Computed values

* rhombohedral Cr5 O12 (space group R3̄c, No. 167): HSE06 calculated least direct gap 3.22 eV, density 2.94 g/cm³, energy above competing phases 67 meV/atom
* rhombohedral Ag11 Al1 F39 Fe3 Mg11 O3 (space group R3, No. 146): HSE06 calculated least direct gap 2.57 eV
* orthorhombic Bi1 La1 O4 Zn1 (space group C222₁, No. 20), spin polarisation off: r2SCAN+rVV10 calculated least direct gap 2.59 eV
* Mn3B7O13I (space group F-43c): r2SCAN+U calculated least direct gap 4.50 eV
* tetragonal beryllium tungstate (BeWO₄) (space group I4₁/amd, No. 141): HSE06 calculated least direct gap 3.79 eV
* Cr(OH)Cl2 (space group Fddd): r2SCAN+U calculated least direct gap 2.97 eV
* orthorhombic Ag1 B2 Fe2 Mg3 O10 (space group Pbam, No. 55): r2SCAN+U calculated least direct gap 0.86 eV
* monoclinic Ba1 Te4 Y2 (space group Cm, No. 8): HSE06 calculated least direct gap 1.55 eV, calculated band gap with spin-orbit coupling 1.35 eV
* monoclinic In1 La1 Ni1 O6 Ru1 (space group P2/c, No. 13): r2SCAN+U calculated least direct gap 0.68 eV
* cubic In2 O7 Tc2 (space group Fd3̄m, No. 227): HSE06 calculated least direct gap 1.74 eV
* Y3CuTe5 (space group Cm): r2SCAN calculated least direct gap 0.99 eV
* tetragonal O4 V3 (space group I4₁/amd, No. 141): r2SCAN+U calculated least direct gap 0.61 eV
* CrMo2F9 (space group Cmcm): r2SCAN+U calculated least direct gap 2.60 eV
* monoclinic Er2 S5 Ti1 (space group C2/c, No. 15): r2SCAN+rVV10 (remark: 4f levels left out) calculated least direct gap 0.17 eV
* monoclinic Cu1 O5 Te1 Ti1 (space group P2₁/c, No. 14): r2SCAN+rVV10 calculated least direct gap 1.52 eV
* tetragonal Co2 Ge2 Mo1 Ti1 (space group I4̄2d, No. 122): HSE06 calculated least direct gap 1.42 eV
* MgZrSe3 (space group R-3): r2SCAN+rVV10 calculated least direct gap 1.79 eV
* triclinic Ge1 Se3 (space group P1, No. 1): r2SCAN+rVV10 calculated least direct gap 1.28 eV
* Li8Mn3Ge4O15 (space group Cm): HSE06 calculated least direct gap 2.77 eV, density 3.69 g/cm³, energy above competing phases 43 meV/atom
* monoclinic Al1 Ge3 N5 (space group P2₁, No. 4): r2SCAN calculated least direct gap 2.93 eV
* rhombohedral Be1 F7 Li1 Ti1 (space group R3, No. 146): r2SCAN+U calculated least direct gap 5.04 eV
* MnFe2O4 (space group P4122): r2SCAN+U calculated least direct gap 1.45 eV
* monoclinic Ge1 H2 Mg1 O4 (space group P2₁, No. 4): HSE06+D3 calculated least direct gap 5.69 eV, density 4.38 g/cm³, energy above competing phases 34 meV/atom
* Y2Pd2O7 (space group Fd-3m): HSE06 calculated least direct gap 2.97 eV, calculated band gap with spin-orbit coupling 2.65 eV
* orthorhombic bismuth tungstate (Bi₂WO₆) (space group Pca2₁, No. 29): r2SCANh calculated least direct gap 3.32 eV, calculated band gap with spin-orbit coupling 3.30 eV, density 9.32 g/cm³, energy above competing phases -45 meV/atom; vs experimental value: density = 9.5 g/cm³
* cubic cesium auride (CsAu) (space group P4̄3n, No. 218): HSE06 calculated least direct gap 1.77 eV, calculated band gap with spin-orbit coupling 1.57 eV; vs experimental value: CsAu (Pm-3m): band gap = 2.5 eV
* SrAlO2F (space group P31c): r2SCAN calculated least direct gap 4.56 eV
* K3MnGa2O6(OH)4 (space group P1): HSE06 calculated least direct gap 2.01 eV, calculated band gap with spin-orbit coupling 2.01 eV
* NaTaN2 (space group R-3m): HSE06 calculated least direct gap 2.92 eV
* monoclinic Cu3 Ga2 In3 P2 S6 (space group Cm, No. 8): HSE06 calculated least direct gap 1.63 eV
* triclinic Fe17 Mg6 N1 O31 Zn1 (space group P1, No. 1): HSE06 calculated least direct gap 3.07 eV
* rhombohedral Al1 As1 Te1 Zn1 (space group R3m, No. 160): HSE06 calculated least direct gap 1.88 eV